Calculated properties

Within PBE, Re3B [Cmcm] is found to have a maximum first-shell Re–neighbour separation r_max of 2.248 Å. monoclinic MoS3SeW [Cm] ((100) in-plane biaxial strain of -0.75%) was studied in PBE+D3(BJ), where its calculated minimum direct band gap equals 1.395 eV. rhombohedral Cd3Ga2O6 [R3m] (+3% uniaxial deformation along [11-20], cell otherwise fixed) was studied in PBEsol, where its average nearest-neighbor distance equals 2.068 Å, its minimum first-shell coordination distance d_min of O equals 1.942 Å and its maximum first-shell O–neighbour separation r_max equals 2.227 Å. Within HSE06, Rb2PbCdI6 [P4/mmm] is found to have a calculated energy gap of 0.87 eV. trigonal NbPSr2Te6 [P-3m1] was studied in PBEsol, where its crystallographic density Dx equals 5.975 g cm⁻³, its average nearest-neighbor distance equals 2.905 Å, its cell length a equals 7.359 Å, its unit-cell edge length c equals 6.308 Å and its mean P-site bond distance (CN = 6) equals 2.711 Å. Within r2SCAN, a sheet of Al2TeSe (remark: doubtful) is found to have an ionization potential (IP) of 5.60 eV. orthorhombic GaSb [Immm] was studied in PET-OMat-S (machine-learned potential), where its volume equals 24.1 Å3/atom. lithium niobate-type FeO3Ti was studied in MACE-MPA-0 (machine-learned potential), where its volume equals 11.0 Å3/atom. As measured, FeO3Ti (R-3) has a volume of 10.53 Å³/atom (diffraction). Within PBE, orthorhombic C6Cr19Lu5 [Cmmm] is found to have a volume of 12.5 Å3/atom. A two-dimensional crystal of Se2W was studied in PBE (remark: without LO-TO splitting), where its ω_max(Γ) equals 300 1/cm. MnAl2O4 spinel [Fd-3m] (-0.8% biaxial strain in the (001) plane) was studied in rigid-ion Morse (force field), where its volume equals 9.7 Å3/atom. Within HSE06, monoclinic Ga2InN4Sc [Pm] (ε_[100] = +3%, uniaxial) is found to have a calculated minimum direct band gap of 2.392 eV.